The (110) surface of MoReS$_2$Te$_2$ (space group Imm2) (slab thickness = 15.3 Å) was studied in rev-vdW-DF2, where its vacuum work function equals 4.35 eV.
Within PBE, the (0001) surface of Ru (slab thickness = 4.2 Å) is found to have a vacuum work function of 5.02 eV. As measured, the (0001) surface of Ru (P63/mmc) has a work function of 5.51 eV ((0001) face).
Within PBE, AlAs$_3$GaIn (space group P3m1) (remark: doubtful) is found to have a G$_{Hill}$ of 30.51 GPa, a VRH-averaged elastic modulus E of 77.35 GPa, a stiffness matrix element C11 of 100.0 GPa, a stiffness matrix element C12 of 40.41 GPa, a stiffness matrix element C13 of 26.54 GPa and a stiffness matrix element C33 of 112.0 GPa.
Within PBE, PtRh (space group R$\bar{3}$m) is found to have a formation energy of 0.00 eV/atom.
The (11$\bar{2}$0) surface of B$_2$NP (space group P3m1) (slab thickness = 8.6 Å) was studied in PBEsol, where its electron affinity (EA) equals 3.99 eV.
Within vdW-DF-cx, Ni incorporated on the Cu sublattice (Ni$_{Cu}$) in Cu$_2$Se$_4$SnZn (space group I$\bar{4}$2m) (1/8 substitution) (remark: doubtful: it includes the strain energy of another functional's geometry) is found to have a substitutional energy of 0.54 eV.
A neutral O vacancy (site 2 of 4) in Mg4GeSiO8 (space group P3m1) (28-atom cell, from the pure elements) was studied in PBEsol, where its formation energy equals 6.02 eV.
Within PBE, the (0001) surface of β-Ge3N4 (space group P63/m) (4.7 Å film) is found to have a ⟨d$_{NN}$⟩ of 1.804 Å, a geometric slab thickness excluding atomic radii of 3.848 Å and a minimum nearest-neighbour distance of 1.746 Å.
Within LDA, the (110) surface of CsCl-type CoFe (slab thickness = 12.1 Å) (remark: doubtful: it includes the strain energy of another functional's geometry) is found to have an E$_{surf}$ of 2.79 J/m^2.
Within PBEsol, Mo substituting for Nb (3-fold site) in Ta2NbN3 (space group P3) (1 in 6) is found to have a substitutional energy of 1.61 eV.
Within PBE+D3(BJ), Al substituting for Ga in In3GaTeSe3 (space group P3m1) (1 in 4) is found to have a theoretical HOMO-LUMO energy gap ΔE$_{HL}$ of 0.111 eV.
CdMg$_2$SSe$_2$ (space group Cmc2$_1$) was studied in LDA, where its formation energy equals -1.09 eV/atom.
Mn2SSe (space group P3m1) was studied in vdW-DF2 (remark: not the ground state), where its magnetization M equals 2.46 μB/atom.
Within r2SCAN, C$_3$Ge$_2$Si$_5$ (space group Cm) is found to have a unit-cell edge length a of 5.788 Å, a b-axis length of 3.342 Å and a cell length c of 14.53 Å.
Within r2SCAN, a neutral Si antisite on the Co site (Si$_{Co}$) (site 1 of 2) in CaCo$_4$Si$_4$Zr (space group C2/m) (30 atoms per supercell) is found to have a D(E) averaged from about 0.4 eV below to about 0.4 eV above E$_F$ of 0.500 states/eV per atom.
The (110) surface of rock-salt ClLi (slab thickness = 9.0 Å) was studied in PBEsol (remark: doubtful), where its minimum nearest-neighbour distance equals 2.357 Å.
The (010) surface of Pb$_5$Se$_6$Sn (space group C2/m) (slab thickness = 12.9 Å) was studied in PBEsol, where its electron affinity (EA) equals 3.85 eV.
Within HSE06@PBE, a sheet of 2H-WTe2 (space group P63/mmc) (4 layers) is found to have a theoretical minimum direct band gap of 1.562 eV.
Within PBEsol, CGe$_4$Sn$_3$ (space group P$\bar{4}$3m) is found to have a D(E) averaged from about 0.4 eV below to about 0.4 eV above E$_F$ of 0.365 states/eV per atom and a ΔE$_{mix}$ vs. P$\bar{4}$3m Sn$_3$C$_5$ and P$\bar{4}$3m Sn$_3$Ge$_5$ of 145.0 meV/atom.
Within PBEsol, a thin film exposing the (11$\bar{2}$0) face of GaLiS$_2$ (around 8 Å in thickness, indices relative to the ordered structure's axes, outermost S exchanged for O) is found to have an ionization potential (IP) of 5.77 eV.
Within PBEsol, Ag substituting for Mg (next to 3 S and 1 Se) in Mg3S2Se (space group P3m1) (1 in 12) (remark: doubtful: the moment doesn't fit the electron count, so bands are partly filled on this k-mesh) is found to have a net magnetic moment of the simulation cell (spin only) of 0.565 Bohr magnetons and a largest on-site spin moment of 0.115 Bohr magnetons.
Within MACE-MPA-0 (machine-learned potential), Al$_6$TiW (space group C2/m) (remark: without LO-TO splitting) is found to have a highest phonon wavenumber at q = 0 (without LO–TO splitting) of 350 cm⁻¹.
Within LAK, the (100) surface of stishovite (SiO2) (space group P42/mnm) (12.6 Å film) (remark: doubtful: it includes the strain energy of another functional's geometry) is found to have an E$_{surf}$ of 1.28 J/m^2. When SiO2 (amorphous) is measured, the mean surface energy is 0.259 J/m² (296 K, surface enthalpy, dried precipitated silica gel, heat of solution calorimetry).
Within PBEsol, the (010) surface of CoPt$_2$Rh (space group C2/m) (slab thickness = 6.7 Å) is found to have a magnetization M of 0.80 μB/atom.